First-principles data

Task: estimate the DFT-r2SCAN result for Ba4ClF7 (Pm).
Answer: crystal density 4.821 g/cm^3, mean nearest-neighbour distance 2.621 Å, a-axis lattice constant 6.914 Å, b-axis length 4.213 Å, c-axis length 8.487 Å and lattice parameter β (conventional cell) 90.11 °

Q: What does DFT-r2SCAN give for the Sc-Y-Pt compound ScYPt2 (Amm2)?
A: The crystal density is 10.65 g/cm^3, the mean nearest-neighbour distance is 2.800 Å, the a-axis lattice constant is 4.409 Å, the b-axis length is 3.626 Å, the c-axis length is 10.22 Å and the average nearest-neighbor distance at the 7-coordinate Sc site is 2.893 Å.

Task: estimate the DFT-r2SCAN result for the Nb-Ni-Pt compound NbNiPt2 (Pmmn).
Answer: crystal density 15.49 g/cm^3, mean nearest-neighbour distance 2.677 Å, a-axis lattice constant 4.442 Å, b-axis length 5.437 Å, c-axis length 4.812 Å and average nearest-neighbor distance at the 12-coordinate Pt site 2.746 Å

Q: What does DFT-r2SCAN give for La3O4Br (P4/mmm)?
A: The crystal density is 5.795 g/cm^3, the mean nearest-neighbour distance is 2.498 Å, the a-axis lattice constant is 4.106 Å, the c-axis length is 9.526 Å and the average nearest-neighbor distance at the 20-coordinate Br site is 3.838 Å.

Q: What does r2SCAN+D3(BJ) give for Zr3S4Se2 (P3m1)?
A: The crystal density is 4.368 g/cm^3, the mean nearest-neighbour distance is 2.590 Å, the a-axis lattice constant is 3.708 Å, the c-axis length is 17.87 Å and the average nearest-neighbor distance at the 6-coordinate Zr site is 2.605 Å.

Q: What does DFT-r2SCAN give for ZrTi2O (Cmmm)?
A: The crystal density is 5.692 g/cm^3, the mean nearest-neighbour distance is 2.145 Å, the a-axis lattice constant is 4.665 Å, the b-axis length is 8.399 Å, the c-axis length is 3.023 Å and the average nearest-neighbor distance at the 2-coordinate Zr site is 2.332 Å.

Q: What does DFT-r2SCAN give for the Sc-Mo-Fe compound ScMoFe4 (F-43m) (remark: doubtful)?
A: The crystal density is 7.364 g/cm^3, the mean nearest-neighbour distance is 2.578 Å, the a-axis lattice constant is 6.901 Å and the average nearest-neighbor distance at the 6-coordinate Fe site is 2.440 Å.

Q: What does DFT-HSE06 give for LiAgB2Te4 (I-4)?
A: The crystal density is 5.687 g/cm^3, the mean nearest-neighbour distance is 2.403 Å, the a-axis lattice constant is 6.107 Å, the c-axis length is 10.13 Å and the average nearest-neighbor distance at the 2-coordinate Te site is 2.286 Å.

Task: estimate the DFT-r2SCAN result for MgZn3S2Se2 (Cmm2).
Answer: crystal density 4.192 g/cm^3, mean nearest-neighbour distance 2.392 Å, a-axis lattice constant 7.895 Å, b-axis length 7.939 Å, c-axis length 5.593 Å and average nearest-neighbor distance at the 4-coordinate Mg site 2.485 Å

Q: What does DFT-r2SCAN give for TaNbCr4 (I-4m2)?
A: The crystal density is 9.728 g/cm^3, the mean nearest-neighbour distance is 2.579 Å, the average bond length from Ta to its 16 closest atoms is 2.894 Å and the average bond length from Nb to its 16 closest atoms is 2.894 Å.

Task: estimate the rVV10 result for mercury selenide (HgSe) (C2/m).
Answer: crystal density 8.816 g/cm^3, mean nearest-neighbour distance 2.670 Å, a-axis lattice constant 7.492 Å, b-axis length 4.145 Å, c-axis length 7.058 Å and lattice parameter β (conventional cell) 106.1 °
Experiment gives HgSe (cubic, F-43m) a density of 8.21 g/cm³ (298 K).

Q: What does DFT-r2SCAN give for the Sc-Ni compound ScNi (Pm-3m)?
A: The crystal density is 5.529 g/cm^3, the mean nearest-neighbour distance is 2.724 Å, the a-axis lattice constant is 3.146 Å and the average nearest-neighbor distance at the 8-coordinate Ni site is 2.724 Å.
In experiments on it, a = 3.171 Å (polycrystal, X-ray diffraction).

Q: What does DFT-r2SCAN give for the Ti-Nb-Sn compound Ti2NbSn (P4/mmm)?
A: The crystal density is 7.019 g/cm^3, the mean nearest-neighbour distance is 2.850 Å, the a-axis lattice constant is 3.432 Å, the c-axis length is 6.174 Å and the average nearest-neighbor distance at the 14-coordinate Sn site is 3.096 Å.

Q: What does DFT-r2SCAN give for Al3Ga2Sb2As3 (Cm)?
A: The crystal density is 4.540 g/cm^3, the mean nearest-neighbour distance is 2.496 Å, the a-axis lattice constant is 13.76 Å, the b-axis length is 4.150 Å, the c-axis length is 10.15 Å and the lattice parameter β (conventional cell) is 119.6 °.

Task: estimate the DFT-PBEsol result for the Mn-Ni-Al compound MnNiAl (P4/nmm).
Answer: crystal density 6.915 g/cm^3, mean nearest-neighbour distance 2.376 Å, a-axis lattice constant 2.777 Å, c-axis length 8.758 Å and average nearest-neighbor distance at the 8-coordinate Ni site 2.442 Å

Q: What does DFT-PBEsol give for Ga2NSb (P-4m2)?
A: The crystal density is 6.105 g/cm^3, the mean nearest-neighbour distance is 2.247 Å, the a-axis lattice constant is 3.705 Å, the c-axis length is 10.90 Å and the average nearest-neighbor distance at the 4-coordinate Sb site is 2.593 Å.

Q: What does DFT-PBEsol give for MgZn2SeTeS (Cm)?
A: The crystal density is 4.493 g/cm^3, the mean nearest-neighbour distance is 2.438 Å, the a-axis lattice constant is 21.28 Å, the b-axis length is 4.092 Å, the c-axis length is 7.075 Å and the lattice parameter β (conventional cell) is 109.1 °.

Q: What does DFT-r2SCAN give for NbSe (P-6m2)?
A: The crystal density is 7.994 g/cm^3, the mean nearest-neighbour distance is 2.641 Å, the a-axis lattice constant is 3.442 Å, the c-axis length is 3.479 Å and the average nearest-neighbor distance at the 6-coordinate Se site is 2.641 Å.

Q: What does DFT-r2SCAN give for the Mn-Pd compound MnPd2 (Immm) (remark: not the ground state)?
A: The crystal density is 9.848 g/cm^3, the mean nearest-neighbour distance is 2.692 Å, the a-axis lattice constant is 2.875 Å, the b-axis length is 3.579 Å, the c-axis length is 8.777 Å and the average nearest-neighbor distance at the 12-coordinate Pd site is 2.787 Å.

Task: estimate the r2SCAN+D3(BJ) result for Se4I4BrCl3 (P1).
Answer: crystal density 3.797 g/cm^3, mean nearest-neighbour distance 2.474 Å, a-axis lattice constant 8.042 Å, b-axis length 8.282 Å, c-axis length 8.493 Å and average Cl nearest-neighbor distance 2.392 Å

Task: estimate the rVV10 result for Zr4S5Te3 (P3m1).
Answer: crystal density 4.780 g/cm^3, mean nearest-neighbour distance 2.704 Å, a-axis lattice constant 3.802 Å, c-axis length 25.19 Å and average nearest-neighbor distance at the 6-coordinate Zr site 2.722 Å

Task: estimate the DFT-r2SCAN result for iron nickel mercury nitride (FeNi2HgN) (P4/mmm).
Answer: crystal density 11.03 g/cm^3, mean nearest-neighbour distance 2.089 Å, a-axis lattice constant 3.923 Å, c-axis length 3.792 Å and average nearest-neighbor distance at the 12-coordinate Hg site 2.743 Å

Q: What does DFT-r2SCAN give for rubidium telluride (RbTe) (Pbam)?
A: The crystal density is 4.393 g/cm^3, the mean nearest-neighbour distance is 3.226 Å, the a-axis lattice constant is 5.886 Å, the b-axis length is 11.20 Å, the c-axis length is 4.889 Å and the average bond length from Rb to its 11 closest atoms is 3.822 Å.
Measurements on it find a = 11.151, b = 5.854, c = 4.821 Å (Rietveld refinement of powder diffraction data, on the paper's own axes).

Task: estimate the DFT-r2SCAN result for beta-TaNO (P21/c).
Answer: crystal density 10.95 g/cm^3, a-axis lattice constant 4.972 Å, b-axis length 5.035 Å, c-axis length 5.186 Å, lattice parameter β (conventional cell) 99.64 ° and average nearest-neighbor distance at the 7-coordinate Ta site 2.092 Å
In experiments on TaNO (P21/c), a = 4.967, b = 5.035, c = 5.183 Å (baddeleyite (monoclinic), 300 K, powder XRD, on the paper's own axes).

Task: estimate the DFT-r2SCAN result for the Ti-Mo compound Ti3Mo (Amm2).
Answer: crystal density 5.974 g/cm^3, mean nearest-neighbour distance 2.646 Å, a-axis lattice constant 8.750 Å, b-axis length 3.109 Å, c-axis length 4.896 Å and average nearest-neighbor distance at the 14-coordinate Mo site 2.923 Å

Q: What does DFT-r2SCAN give for hafnium germanide (HfGe2) (P6222)?
A: The crystal density is 10.20 g/cm^3, the mean nearest-neighbour distance is 2.757 Å, the a-axis lattice constant is 5.103 Å, the c-axis length is 7.015 Å and the average nearest-neighbor distance at the 10-coordinate Hf site is 2.876 Å.

Task: estimate the DFT-r2SCAN result for rubidium scandium chloride (Rb2ScCl5) (P4/mmm).
Answer: crystal density 2.491 g/cm^3, mean nearest-neighbour distance 2.745 Å, a-axis lattice constant 7.264 Å, c-axis length 4.966 Å and average nearest-neighbor distance at the 10-coordinate Rb site 3.585 Å

Q: What does r2SCAN+D3(BJ) give for gallium telluride (Ga2Te3) (C2/m)?
A: The crystal density is 5.493 g/cm^3, the mean nearest-neighbour distance is 2.614 Å, the a-axis lattice constant is 14.52 Å, the b-axis length is 4.010 Å, the c-axis length is 10.94 Å and the lattice parameter β (conventional cell) is 97.63 °.
In the lab, Ga2Te3 (sphalerite, F-43m) shows a density of 5.75 g/cm³.

Task: estimate the DFT-r2SCAN result for Y2PtNi (P4/mmm).
Answer: crystal density 8.877 g/cm^3, mean nearest-neighbour distance 2.962 Å, a-axis lattice constant 3.424 Å, c-axis length 6.886 Å and average nearest-neighbor distance at the 8-coordinate Pt site 2.990 Å

Task: estimate the DFT-HSE06 result for ZrTiN2O (C2/m).
Answer: crystal density 5.045 g/cm^3, mean nearest-neighbour distance 2.026 Å, a-axis lattice constant 9.631 Å, b-axis length 4.130 Å, c-axis length 6.675 Å and lattice parameter β (conventional cell) 114.8 °

Q: What does DFT-r2SCAN give for the W-Mo-Ir-Al compound WMoIrAl (F-43m)?
A: The crystal density is 13.95 g/cm^3, the mean nearest-neighbour distance is 2.682 Å, the a-axis lattice constant is 6.193 Å and the average nearest-neighbor distance at the 8-coordinate Ir site is 2.682 Å.

Task: estimate the DFT-r2SCAN result for rubidium potassium zinc oxide (RbKZnO2) (I4mm).
Answer: crystal density 3.412 g/cm^3, mean nearest-neighbour distance 2.139 Å, a-axis lattice constant 4.019 Å, c-axis length 13.37 Å and average nearest-neighbor distance at the 2-coordinate Zn site 1.741 Å